SCAN predicts that W2MoCrC4 in Cm (remark: doubtful: it includes the strain energy of another functional's geometry) has an energy relative to the Pmm2 order with 44% unlike pairs of -3.690 meV/atom. rigid-ion Morse (force field) gives monoclinic Ti2CaBaO6 in Pm, no. 6 (at 8 GPa) (remark: doubtful) a volume of 11.6 Å³ per atom. PBE predicts that metallic silver has a volume of 17.9 Å³ per atom. When it is measured, the volume is 17.06 Å³/atom (diffraction). r²SCAN gives tetragonal lithium hexafluoromanganate(IV) in P42/mnm, no. 136 (remark: doubtful: it includes the strain energy of another functional's geometry) an energy relative to the P-3m1 structure of -32.54 meV/atom. PBE0 gives orthorhombic Sn2GeSiO8 in Cmm2, no. 35 a calculated band gap of 4.09 eV. LDA gives orthorhombic NbTaY2O8 in Pnc2, no. 30 (remark: doubtful: it includes the strain energy of another functional's geometry) a formation energy of -3.49 eV per atom. PBE predicts that orthorhombic PbC3O8 in Cmmm, no. 65 has a volume of 10.4 Å³ per atom. PBE predicts that orthorhombic lead(II) titanate in Imma, no. 74 (remark: doubtful) has a hole mass (harmonic mean over directions) of 0.466 m_e.